MN15 run on wurtzite magnesium selenide (P6₃mc, No. 186), ε_[112̄0] = -1.5%, uniaxial finished: cell volume per atom = 26.4 Å3/atom
r2SCAN meta-GGA run on CsAgAu2Se2 (C2/m), -1.6% biaxial strain in the (001) plane finished: directionally averaged hole effective mass (harmonic mean) = 0.480 mₑ, strain-induced change in total energy = 0.848 meV atom⁻¹, mean in-plane stress σ∥ (positive = tensile) = -0.275 GPa
MACE-MPA-0 (machine-learned potential) run on LuOH (R3̄m, No. 166) finished: softest optical mode frequency at q = 0 (negative if unstable) = 97.76 cm⁻¹
DFT (PBEsol) run on MoCo₃NiSi₇ (Pmm2, No. 25) finished: formation energy per atom = -0.48 eV/atom
HLE17 run on ZrSeTe (P2₁/m, No. 11), at p = 2 GPa finished: electronic density of states near the Fermi level (within about 0.2 eV) = 0.124 states/eV per atom
SevenNet-0 (machine-learned potential) run on Cs₂NaYbI₆ (Fm3̄m, No. 225) finished: modulus of rigidity (Hill average) = 2.98 GPa, polycrystalline Young's modulus (Hill) = 8.15 GPa, elastic stiffness constant C11 = 17.76 GPa, elastic stiffness constant C12 = 6.76 GPa, elastic stiffness constant C44 = 1.92 GPa, ν (Hill average) = 0.370
r²SCAN+D3(BJ) run on VSnIrS₆ (Cm, No. 8) finished: computed min. direct gap = 0.344 eV
PET-MAD-S 1.6 (machine-learned potential) run on AuSnSb (P4̄3m, No. 215) finished: formation energy per atom = 0.04 eV/atom
MS2 run on Y₂In₂Ge₂N (I4/mmm, No. 139) (remark: doubtful: it includes the strain energy of another functional's geometry) finished: formation energy per atom = -0.44 eV/atom
MACE-MPA-0 (machine-learned potential) run on Fe₄CoBi₄ (I4/m, No. 87) (remark: without LO-TO splitting) finished: highest phonon wavenumber at q = 0 (without LO–TO splitting) = 232 cm⁻¹
rVV10 run on C₁₈H₁₂ClN₃O₃ (P1̄, No. 2), at p = 8 GPa finished: cell volume per atom = 7.8 Å3/atom; vs experiment: C18H12ClN3O3 (P-1) at ambient pressure: volume 10.51 Å³/atom (293 K, diffraction)
MACE-MPA-0 (machine-learned potential) run on FeCo3Pd (Imm2) finished: softest optical mode frequency at q = 0 (negative if unstable) = 99.06 cm⁻¹